Computed values

| crystal | space group | measured | functional | remark | highest Γ-point phonon frequency [cm⁻¹] |
|---|---|---|---|---|---|
| beta-chromic arsenate | - | - | r2SCAN+U | without LO-TO splitting | 917 |
| CuScW2O8 | P-1 | - | r2SCAN meta-GGA | without LO-TO splitting | 909 |
| Ba2VSe4 | P21/m | - | r2SCAN+rVV10 | without LO-TO splitting | 372 |
| Pb2SnO4 | P42/mbc | - | r2SCAN meta-GGA | without LO-TO splitting | 615 |
| Y3Fe5O12 (yttrium iron garnet) | Ia-3d, No. 230 | highest zone-centre phonon 739 cm⁻¹ (single crystal, polarised Raman scattering) | r2SCAN+U | without LO-TO splitting | 732 |
| hexagonal C40 titanium disilicide | - | - | r2SCAN meta-GGA | without LO-TO splitting | 395 |
| RbKZn2Sb2 | P-3m1 | - | r2SCAN+rVV10 | without LO-TO splitting | 209 |
| UH4C8O6 | P-1, No. 2 | - | r2SCAN+rVV10 | without LO-TO splitting | 3204 |
| YVO3 | C2/c, No. 15 | - | r2SCAN+U | without LO-TO splitting | 705 |
| LaGaSe2 | Cm | - | r2SCAN+rVV10 | without LO-TO splitting | 232 |
| Ti(IO3)4 | P-1 | - | r2SCAN meta-GGA | without LO-TO splitting | 870 |
| Ca2NbMoO6 | P2_1/c, No. 14 | - | r2SCAN+U | without LO-TO splitting | 774 |